DFT results

Task: estimate the r2SCAN result for Pb3Sb4O9 in R3c.
Answer: rigidity modulus 12 GPa and Young's modulus (Y) 30 GPa

Q: What does r2SCAN give for the (001) face of Hf2Nb9Tc in Pmma?
A: The work function is 4.51 eV.

Q: What does r2SCAN+U give for Pb8Cu2O9 in P1?
A: The total magnetic moment per atom is 0.00 μB per atom.

Q: What does r2SCAN give for B2 ScCu in Pm-3m?
A: The volume per atom is 16.9 Å3/atom.
When it is measured, the volume is 17.26 Å³/atom (diffraction).

Q: What does HSE06 give for NiPdS3 in P21/m?
A: The theoretical band gap is 1.37 eV.

Task: estimate the r2SCAN result for La2B5 in P21/c.
Answer: E_f -0.53 eV per atom

Q: What does r2SCAN+U+rVV10 give for MnTi3Cl8 in P-3m1?
A: The rigidity modulus is 12 GPa and the Young's modulus (Y) is 31 GPa.

Q: What does r2SCAN give for modderite (cobalt arsenide)?
A: The K_0 is 162 GPa.
Experimentally, it has a bulk modulus of 123 GPa (MnP-type orthorhombic, high-pressure diffraction).